{"compound": "Sr5N3", "space_group": "#63", "system": "(010) slab", "method": "r²SCAN", "remark": "on (010), C next to Sr, H to N and Sr", "activation barrier Ea for dissociative adsorption of CH4(g) calculated with the r2SCAN functional [eV]": 0.42, "r2SCAN activation energy for dissociation of adsorbed CH4 [eV]": 0.52, "TS energy for CH4 bond scission calculated with the r2SCAN meta-GGA [eV]": 0.42}
{"compound": "pyrite-type ZnO2", "experiment": "ZnO2 (Pa-3): band gap = 4.6 eV (nanostructure, optical absorption)", "method": "HSE06", "calculated bandgap [eV]": 4.5}
{"compound": "PrCoB4", "space_group": "#139", "method": "r²SCAN", "remark": "4f moments left out; the magnetic order is undecided", "maximum on-site magnetic moment [Bohr magnetons]": 0.54, "spontaneous magnetization [T]": 0.09, "magnitude of the spin polarisation P at the Fermi energy [%]": 23, "energy by which FM order is favored over the best competing order [meV per magnetic atom]": 0.0}
{"compound": "Mo4CrAs4", "space_group": "#87", "method": "PBEsol", "cell volume per atom [Å³/atom]": 16}
{"compound": "Li2CdGeO4", "space_group": "Pc", "experiment": "Li2CdGeO4 (Pmn21): volume = 11.65 Å³/atom (diffraction)", "method": "SCAN", "cell volume per atom [Å³/atom]": 12}
{"compound": "Zr2Ge2SbTe", "space_group": "#99", "method": "r²SCAN", "ΔEf [eV per atom]": -0.8}
{"compound": "CaBAsO5", "space_group": "#14", "method": "r²SCAN", "cell volume per atom [Å³/atom]": 11}
{"compound": "Hf3W5Se10Cl6F6", "space_group": "#38", "system": "(320) slab", "method": "r2SCAN+rVV10", "remark": "perhaps lowered by a distortion", "surface energy [J/m^2]": 0.5}
{"compound": "Hg3O2(SO4)", "space_group": "P31", "method": "HSE06", "calculated bandgap [eV]": 2.1}
{"compound": "Sr4AuAsS2", "space_group": "#139", "method": "HSE06", "calculated smallest valence-to-conduction band separation at the same k-point [eV]": 1.98, "calculated band gap with SOC [eV]": 1.51}
{"compound": "LuW2Mo", "space_group": "P4/nmm", "method": "r²SCAN", "cell volume per atom [Å³/atom]": 18}
{"compound": "NaLi3CdGe2TeSe6", "space_group": "Cc", "method": "HSE06", "calculated smallest valence-to-conduction band separation at the same k-point [eV]": 2.72, "calculated band gap with SOC [eV]": 2.58}
{"compound": "ScVO4", "space_group": "P2/c", "experiment": "ScVO4 (I41/amd): optical gap = 3.49 eV (77 K, lowest band of the luminescence excitation spectrum)", "method": "HSE06", "calculated smallest valence-to-conduction band separation at the same k-point [eV]": 3.55}
{"compound": "Ra4SnAs4", "space_group": "P42/nmc", "method": "r2SCAN+rVV10", "density ρ [g cm⁻³]": 6.49, "formation energy with respect to competing phases [meV atom⁻¹]": 22, "cohesive energy of the solid [eV per atom]": 3.56}
{"compound": "Li7BiS2", "space_group": "#109", "system": "(103) slab", "method": "r2SCAN+rVV10", "surface energy [J/m^2]": 0.6}
{"compound": "Y5Cu4Bi3", "space_group": "#164", "system": "(01-13) slab", "method": "r²SCAN", "work function [eV]": 3.7}
{"compound": "GaSbTe", "space_group": "#62", "system": "(100) slab", "method": "r²SCAN", "ionization potential (IP) [eV]": 5.3}
{"compound": "LaTaO4", "space_group": "P21", "method": "r²SCAN", "shear elastic modulus [GPa]": 69, "Young's modulus (Y) [GPa]": 179}
{"compound": "rhombohedral BN", "experiment": "BN (cubic (c-BN), F-43m): shear modulus = 405 GPa; BN (hexagonal, P63/mmc): Young's modulus = 85.5 GPa (ceramic, 298 K, hot-pressed, parallel to pressing direction)", "method": "r2SCAN+rVV10", "shear elastic modulus [GPa]": 102, "Young's modulus (Y) [GPa]": 248}
{"compound": "Zr2Co2Ga3Al7", "space_group": "#107", "method": "r²SCAN", "bulk modulus K [GPa]": 117}
{"compound": "CsZr3Se6", "space_group": "#162", "method": "r²SCAN", "net spin moment [μB per atom]": 0.0}
{"compound": "BaSr2BiI3", "space_group": "P3121", "method": "HSE06", "calculated smallest valence-to-conduction band separation at the same k-point [eV]": 1.69, "calculated band gap with SOC [eV]": 1.19, "density ρ [g cm⁻³]": 4.67, "formation energy with respect to competing phases [meV atom⁻¹]": 8}
{"compound": "ThRuZnH2", "space_group": "P63/mmc", "system": "(10-12) surface", "method": "PBEsol", "surface energy [J/m^2]": 1.1}
{"compound": "Nb5Se8", "space_group": "#12", "method": "r2SCAN+rVV10", "interlayer sliding barrier [meV/Å²]": 2.17, "interlayer sliding barrier (at the harder gap if there are two) [meV/Å²]": 2.17}
{"compound": "BiTaO4", "space_group": "#15", "experiment": "BiTaO4 (phase not stated): band gap = 2.7 eV", "method": "G0W0 with spin-orbit coupling", "calculated bandgap [eV]": 4.0}
{"compound": "phe-BeP2N4", "system": "Si_P center", "method": "the study of a defect (r2SCAN+rVV10, against HSE06's band edges, with one trapped carrier's self-interaction removed)", "ΔEf of the defect at midgap under optimal growth conditions for its formation [eV]": 0.10}
{"compound": "BaGa2Se4", "space_group": "Cccm", "system": "(011) surface", "method": "r²SCAN", "ionization potential (IP) [eV]": 6.1}
{"compound": "CuInMo3O8", "space_group": "#186", "method": "r²SCAN", "cell volume per atom [Å³/atom]": 11}
{"compound": "ZrRe2", "space_group": "R-3m", "system": "(01-12) surface", "method": "r²SCAN", "surface energy [J/m^2]": 3.0}
{"compound": "BaMg2AlSb3", "space_group": "C2/m", "method": "r2SCAN+rVV10", "shear elastic modulus [GPa]": 23, "Young's modulus (Y) [GPa]": 56}
{"compound": "half-Heusler ScAuSn", "method": "PBEsol", "density ρ [g cm⁻³]": 9.05, "formation energy with respect to competing phases [meV atom⁻¹]": -117}
{"compound": "wolframite-type MgMoO4", "method": "r2SCAN+rVV10", "density ρ [g cm⁻³]": 4.73, "formation energy with respect to competing phases [meV atom⁻¹]": -76, "cohesive energy of the solid [eV per atom]": 5.73}